{"formula": "InAs", "case": "thin film exposing the (110) face, about 9 Å thick, with N for the outermost As", "xc": "PBE0@PBE", "CBM depth below vacuum [eV]": 4.9}
{"formula": "Hf3ZrO8", "sg": "No. 115", "case": "neutral Zr_{i} defect, 48-atom cell, from the pure elements", "xc": "GGA-PBE", "remark": "doubtful: it includes the strain energy of another functional's geometry", "defect formation energy [eV]": 4.1}
{"formula": "TlAlF4", "sg": "I4/mcm", "case": "Zn substituting for Al, 1 in 4", "xc": "LDA", "remark": "doubtful", "total spin magnetic moment of the cell [Bohr magnetons]": 0.000, "largest on-site spin moment [Bohr magnetons]": 0.000}
{"formula": "SnIn(010)", "sg": "No. 12", "case": "11.8 Å film", "xc": "PET-OMAD-S (machine-learned potential)", "specific surface energy [J m-2]": 0.5}
{"formula": "Nb2C", "case": "thin film exposing the (10-10) face, about 8 Å thick, with Mo for the outermost Nb", "xc": "GGA-PBEsol", "density of states N(E) averaged over approximately EF ± 0.2 eV [states/eV per atom]": 0.785}
{"formula": "Pb2SiGeO6", "sg": "No. 8", "xc": "PBE+D3", "remark": "doubtful: it includes the strain energy of another functional's geometry", "alloy formation enthalpy from the Cm parent compounds PbGeO3 and PbSiO3 [meV/atom]": 62.00}
{"formula": "InGaSe2", "sg": "P3m1", "case": "Al substituting for Ga (site 2 of 2), 1 in 8", "xc": "PBE+D3(BJ)", "calculated widest band gap in the vicinity of the Fermi level [eV]": 0.377, "calculated E_gap (HOMO-LUMO) [eV]": 0.377}
{"formula": "NiTi2", "sg": "Fm-3m", "case": "Mn substituting for Ni, 1 in 8", "xc": "GGA-PBEsol", "density of states N(E) averaged over approximately EF ± 0.4 eV [states/eV per atom]": 1.509}
{"formula": "C49 TiSi2", "sg": "No. 63", "case": "Ge_{Si} defect (12-fold site), 5% Ge", "xc": "GGA-PBEsol", "density of states N(E) averaged over approximately EF ± 0.4 eV [states/eV per atom]": 0.288}
{"formula": "FeCoNi", "sg": "P3m1", "xc": "PET-OMat-S (machine-learned potential)", "frequency of the lowest Γ-point optical mode (negative values denote imaginary frequencies) [cm-1]": 100.2}
{"formula": "Mn3Ni2Si", "sg": "No. 227", "xc": "r²SCAN", "density of states N(E) averaged over approximately EF ± 0.4 eV [states/eV per atom]": 0.366, "near-EF spin polarization [%]": 7.44, "largest on-site spin moment [Bohr magnetons]": 3.581}
{"formula": "Ta2AsP", "sg": "No. 44", "xc": "PET-OMAD-S (machine-learned potential)", "remark": "without LO-TO splitting", "highest-frequency Γ mode without LO–TO splitting [cm-1]": 382}
{"formula": "Ga3As2Sb(010)", "sg": "No. 44", "case": "12.6 Å film", "xc": "PET-OMAD-S (machine-learned potential)", "specific surface energy [J m-2]": 0.7}
{"formula": "AlSb(110)", "case": "6.5 Å film", "xc": "HSE", "ionisation energy [eV]": 5.2, "experiment": "ionisation energy 5.15 eV (single crystal, (110) face, photoelectric threshold)"}
{"formula": "NaCl(001)", "case": "8.4 Å film", "xc": "GGA-PBE", "calculated lowest direct band-gap energy E_dir [eV]": 4.982, "experiment": "bulk NaCl (NaCl type, Fm-3m): band gap 8.5 eV"}
{"formula": "CdPtF6", "sg": "No. 148", "case": "neutral F_{i} defect, 32-atom cell, from the pure elements", "xc": "GGA-PBEsol", "defect formation energy [eV]": 0.4}
{"formula": "V3GeN(110)", "sg": "No. 63", "case": "11.5 Å film", "xc": "r²SCAN", "calculated bandgap [eV]": 0.0}
{"formula": "GaN", "xc": "GGA-PBEsol", "average volume per atom [A^3/atom]": 11, "experiment": "volume 11.52 Å³/atom (diffraction)"}
{"formula": "Sn2Ge2TeSe3", "case": "two-dimensional crystal", "xc": "RPBE", "remark": "doubtful", "CBM depth below vacuum [eV]": 3.3}
{"formula": "alpha-CsCl", "sg": "No. 221", "case": "Ba_{Cs} defect, 25% Ba", "xc": "r²SCAN", "calculated widest band gap in the vicinity of the Fermi level [eV]": 4.929, "calculated E_gap (HOMO-LUMO) [eV]": 0.000, "experiment": "undoped CsCl (Pm-3m): band gap 8.3 eV"}
{"formula": "Sb4SeTe5", "sg": "No. 8", "xc": "HSE06@PBE", "calculated lowest direct band-gap energy E_dir [eV]": 0.532}
{"formula": "Pb6TeSe2S3", "sg": "No. 12", "xc": "GGA-PBEsol", "average volume per atom [A^3/atom]": 28}
{"formula": "WGeSi", "sg": "No. 63", "case": "neutral V_{W} defect, 36-atom cell", "xc": "GGA-PBEsol", "density of states N(E) averaged over approximately EF ± 0.4 eV [states/eV per atom]": 0.166}
{"formula": "Pd3Ir2PtGe3", "sg": "No. 6", "xc": "vdW-DF-C09", "enthalpy of formation [eV per atom]": -0.3}